r2SCAN meta-GGA predicts that Na₁₄Bi₅ in I4/m has an average volume per atom of 28.6 A^3/atom.

r2SCAN+U predicts that Rb₄ScCr₂F₁₂ in Cm has an average volume per atom of 15.5 A^3/atom.

DFT (PBE) predicts that Er₂Pt₂Sn in P4/mbm has an average volume per atom of 21.8 A^3/atom.

r2SCAN+rVV10 predicts that Na₅NiS₄ in I4̄2m has an average volume per atom of 22.5 A^3/atom.

r2SCAN meta-GGA gives Mn₆Pt₉Ga₄ in P4̄m2 an average volume per atom of 15.2 A^3/atom.

r2SCAN meta-GGA predicts that Li₄Mn₃O₇ in P1 has an average volume per atom of 8.6 A^3/atom.

r2SCAN meta-GGA gives LaAlSiO₅ in P3₁ an average volume per atom of 12.9 A^3/atom.

DFT (PBE) predicts that Na5Hf2F13 in C2/m has an average volume per atom of 13.9 A^3/atom. Experimentally, Na5Hf2F13 (C2/m) has a volume of 13.40 Å³/atom (293 K, diffraction).

r2SCAN meta-GGA predicts that GdIrB2 in Pnma has an average volume per atom of 12.7 A^3/atom.

r2SCAN meta-GGA gives Na2UTiO6 in R3 an average volume per atom of 13.4 A^3/atom.

DFT (PBE) predicts that MnS2 in P21/c has an average volume per atom of 13.7 A^3/atom. Experiment gives MnS2 (Pa-3) a volume of 18.76 Å³/atom (diffraction).

r2SCAN meta-GGA gives MnCuGe in Pnma an average volume per atom of 14.2 A^3/atom.

r2SCAN meta-GGA gives Gd₆Hg₂N in P4/mmm an average volume per atom of 25.4 A^3/atom.

r2SCAN meta-GGA gives VCuZn2Ga2 in P4/nmm an average volume per atom of 13.6 A^3/atom.

r2SCAN+U predicts that BaV₄O₉ in P2/c has an average volume per atom of 12.0 A^3/atom. In experiments on it, the volume is 11.66 Å³/atom (100 K, diffraction).

HSE06 hybrid DFT predicts that Mn₅P₂Te₂ in P3̄m1 has an average volume per atom of 20.8 A^3/atom.

rev-vdW-DF2 predicts that PtGeI₄Br₂ in P1 has an average volume per atom of 33.2 A^3/atom.

r2SCAN+rVV10 predicts that LaP3O9·3H2O in P-6 has an average volume per atom of 10.6 A^3/atom. Measurements on it find a volume of 10.91 Å³/atom (298 K, diffraction).

r2SCAN+U predicts that Cs₂CoGaO₄ in C2 has an average volume per atom of 17.9 A^3/atom.

DFT (PBE) gives Tl₂PtCl₆ (thallous chloroplatinate) in Fm3̄m an average volume per atom of 28.4 A^3/atom. When it is measured, the volume is 25.79 Å³/atom (diffraction).

r2SCAN+rVV10 gives RbFeBeAs2 in Cmme an average volume per atom of 21.5 A^3/atom.

LAK predicts that Sr₂CaMgSi₂ in P4/nmm has an average volume per atom of 28.3 A^3/atom.

r2SCAN+rVV10 gives CsLa₂Br₅ in I4/mcm an average volume per atom of 32.9 A^3/atom.

r2SCAN+rVV10 predicts that NbO2Cl in Cmcm has an average volume per atom of 15.8 A^3/atom.